Simulation summary

Ag3ZnFe3F14 [R-3m] was studied in r²SCAN, where its bulk modulus K equals 70 GPa.

Fr4CuGaTe4 [I222] was studied in r2SCAN+rVV10, where its heat of formation equals -0.9 eV atom⁻¹.

CuAl2SbO6 [P-1] was studied in r2SCAN+rVV10, where its ρ equals 5.57 g/cm^3, its energy above the convex hull of competing phases equals 60 meV/atom and its cohesive energy (E_coh) equals 5.45 eV atom⁻¹.

LaAu3C3 [P-1] was studied in r²SCAN, where its magnetization M equals 0.0 μB/atom.

Within r²SCAN, Mn3CAs [P-4m2] is found to have a magnetization M of 0.0 μB/atom.

BaCu2S2 [P2_1/c] was studied in r²SCAN, where its heat of formation equals -1.1 eV atom⁻¹.

Within r²SCAN, AuAl5Si4 [Cmcm] is found to have an atomic volume of 19 Å^3/atom.

The (107) face of Tc2Al [I4/mmm] was studied in r²SCAN, where its E_surf equals 3.0 J/m^2.

Within r²SCAN, V2FeC2 [I4/mmm] is found to have a magnetization M of 0.0 μB/atom.

Zr7N [P63/m] (no spin) was studied in r²SCAN, where its ρ equals 6.52 g/cm^3, its cohesive energy (E_coh) equals 6.09 eV atom⁻¹ and its DOS at the Fermi level equals 0.532 per eV per atom.

Within r²SCAN, Sr5P2O2 [Cmcm] is found to have a ρ of 3.94 g/cm^3, an energy above the convex hull of competing phases of 39 meV/atom and a cohesive energy (E_coh) of 4.39 eV atom⁻¹.

Within r²SCAN, BaSnRuO5 [R-3m] is found to have a maximum local magnetic moment of 1.26 μ_B and a magnetic energy difference ΔE = E_other − EFM (lowest-energy other order) of -4 meV per magnetic atom.

LiNi2Fe3O4(BO3)2 [Pbam] was studied in r2SCAN+U, where its ρ equals 4.61 g/cm^3 and its energy above the convex hull of competing phases equals 57 meV/atom.

Within r2SCANh, MgBeH4 [Cmcm] is found to have a theoretical Eg of 4.2 eV.

Co3Se4 [Cmce] was studied in r²SCAN, where its maximum local magnetic moment equals 1.12 μ_B, its magnetization equals 0.28 T, its unsigned degree of spin polarisation at EF equals 21 % and its magnetic energy difference ΔE = E_other − EFM (lowest-energy other order) equals 13 meV per magnetic atom.

Within r2SCAN+rVV10, NiMnS2 [P-1] is found to have a ρ of 4.05 g/cm^3, an energy above the convex hull of competing phases of 192 meV/atom and a cohesive energy (E_coh) of 4.24 eV atom⁻¹.

Within r²SCAN, rock-salt VN [Fm-3m] is found to have a maximum local magnetic moment of 1.05 μ_B, a magnetization of 0.00 T, an unsigned degree of spin polarisation at EF of 0.00 % and a magnetic energy difference ΔE = E_other − EFM (lowest-energy other order) of -141 meV per magnetic atom.

Ta4Si [Ccce] was studied in r²SCAN, where its atomic volume equals 17 Å^3/atom.

The (100) face of Ba3SrMg2Ir2O12 [Pn-3m] was studied in r²SCAN (remark: may be polar), where its E_surf equals 1.3 J/m^2.

CoGaAl [R3m] was studied in r²SCAN, where its atomic volume equals 14 Å^3/atom.

Cr2Ge [P4/nmm] was studied in r²SCAN, where its maximum local magnetic moment equals 3.17 μ_B, its magnetization equals 0.00 T and its unsigned degree of spin polarisation at EF equals 0.00 %.

Within HSE, KSF (K2SiF6) [Fm-3m] is found to have a theoretical minimum direct band gap of 10.16 eV. When it is measured, the optical gap is 9.6 eV (powder, 7.3 K, exciton peak in synchrotron VUV luminescence excitation spectrum).

Within HSE, Sr3Sc2O6 [Cmce] is found to have a heat of formation of -3.2 eV atom⁻¹.

The (11-23) face of Fe7Al [R-3m] was studied in r²SCAN, where its E_vac − EF equals 4.2 eV.